Simulation summary

According to DFT-LDA, CaMn₂P₂ [No. 139] (ferromagnetic) (remark: doubtful: it includes the strain energy of another functional's geometry) has an E_f of -0.9 eV/atom.
According to DFT (PBEsol), B₂LaV₂ [No. 139] has a N(E) within ~0.2 eV of E_F of 0.956 states/eV per atom.
At the r2SCAN meta-GGA level, CoCrRhSe₄ [No. 8] (++− spin pattern) shows a net magnetization of 0.3 μB per atom.
At the rev-vdW-DF2 level, ordered AlSe₀.₂₅S₀.₇₅ [No. 1] (cell parameters taken from Ga₄SeS₃) shows a ⟨d_NN⟩ of 2.352 Å and a ⟨d_NN⟩ (Al site, 4-fold coordination) of 2.419 Å.
At the SevenNet-0 (machine-learned potential) level, Cu₆O₇Si₂ [No. 13] shows a softest optical mode frequency at q = 0 (negative if unstable) of -34.15 cm⁻¹.
According to SG4, Sc₂Se₃ [No. 70] ((001) plane strained biaxially by -1%) has a volume per atom of 23 Å³/atom.
According to HSE06 hybrid DFT, Al₃InN₃P [No. 8] has a volume per atom of 15 Å³/atom.
According to rev-vdW-DF2, Bi₂Ge₂S₂Te₃ [No. 160] ((0001) plane strained biaxially by +0.8%) has a calculated minimum direct band gap of 0.562 eV.
According to r2SCAN meta-GGA, As₃WY [No. 11] ((001) plane strained biaxially by -0.5%) has a first-shell W bond distance (max.) of 2.619 Å and a (001) out-of-plane strain of 0.383 %.
At the MACE-MPA-0 (machine-learned potential) level, NNbTi [No. 129] shows an E_f of -0.9 eV/atom.
At the rVV10 level, C₄H₈N₂O₄ [No. 12] (at a pressure of 4 GPa) shows a calculated band gap of 2.7 eV.
According to DFT-LDA, CoNiPtSi₃ [No. 25] (ε = -3.6% along [100], all other strain components zero) has a N(E) within ~0.2 eV of E_F of 0.532 states/eV per atom.
According to r2SCAN meta-GGA, AlAsPSc [No. 8] has a ⟨d_NN⟩ (Sc site, 4-fold coordination) of 2.682 Å.
At the DFT (PBEsol) level, CsO₈Sb₂Ta [No. 12] (cell parameters taken from CsTaAs₂O₈) shows a median optical excitation energy of 6.950 eV.
According to HSE06 hybrid DFT, Ir₆NiRh₄Ru [No. 2] has a calculated band gap of 0.0 eV.
At the HSE06 hybrid DFT level, Al₂Co₃Cu [No. 123] shows a calculated band gap of 0.0 eV.
At the HSE06 hybrid DFT level, ordered ZnS₀.₂₅Te₀.₇₅ [No. 215] (remark: doubtful: the k-points may have missed a band edge, or a crossing of bands) shows a conduction-band effective mass of 0.15 m0.
According to BEEF-vdW, InGaTe3 [R3m] has an E_f of -0.2 eV/atom.
At the PET-OMat-S (machine-learned potential) level, Sc3Ag3VS8 [R-3m] shows a second-order elastic constant C11 of 108.0 GPa, a second-order elastic constant C12 of 41.62 GPa, a second-order elastic constant C13 of 45.64 GPa, a second-order elastic constant C33 of 76.36 GPa and a second-order elastic constant C44 of -2.59 GPa.
At the HSE12 level, ordered In₀.₈Ga₀.₂N [No. 82] ((001) plane strained biaxially by +1.2%) shows a calculated band gap of 1.2 eV. Measurements on In0.8Ga0.2N (alloy, P63mc) find a band gap of 0.98 eV (film, 10 K, photoluminescence).
According to DFT (PBEsol), Nb3MoC4 [I4/mmm] has a calculated band gap of 0.0 eV.
According to r2SCAN+D3(BJ), S₂Se₂TiW [No. 187] ((0001) plane strained biaxially by -2.4%) has a strain energy per atom of 17.32 meV per atom and an average in-plane stress (tensile positive) of -5.885 GPa.
According to HSE06 hybrid DFT, Cu₃PdPt [No. 44] has a N(E) within ~0.2 eV of E_F of 0.301 states/eV per atom.
At the DFT (PBEsol) level, CGaIr₃ [No. 221] shows a VRH Poisson's ratio of 0.421, a longitudinal sound velocity v_l (polycrystalline) of 4.578 km/s, a speed of sound (shear waves, polycrystal) of 1.689 km/s and a Debye temperature from elastic constants of 241.2 K.
At the r2SCAN+rVV10 level, FeS₅Ta₂Te [No. 8] shows a N(E) within ~0.2 eV of E_F of 0.159 states/eV per atom, a near-E_F spin polarization of -30.82 % and a max. atomic spin moment m_s of 2.479 μB.
At the MACE-MPA-0 (machine-learned potential) level, CdGa₄SSb₄ [No. 160] (remark: without LO-TO splitting) shows a highest Γ-point phonon frequency of 288 cm⁻¹.
According to WC, Al [No. 205] has an optical reflectance for 589 nm light of 94.46 %, a n(589 nm) of 0.753, an optical constant k at λ = 589 nm of 7.159, a n(193 nm) of 0.086 and an optical constant k at λ = 193 nm of 2.160. In experiments on Al (Fm-3m), the refractive index is 1.3 (at 620 nm).
At the HSE06 hybrid DFT level, CsRbH2Cl4 [I422] shows an E_f of -1.3 eV/atom.
According to DFT-LDA, Rh₄Sc₂SnZn [No. 166] has a calculated band gap of 0.0 eV.
According to DFT-LDA, AlAsHRb [No. 186] has a calculated minimum direct band gap of 1.832 eV.
At the DFT (PBEsol) level, AsSb₂Te [No. 12] shows a N(E) within ~0.4 eV of E_F of 0.558 states/eV per atom and a ΔE relative to the R3̄m configuration of 29.44 meV per atom.
According to DFT (PBEsol), KIn3I4 [Cmmm] has a Debye temperature from elastic constants of 116.2 K.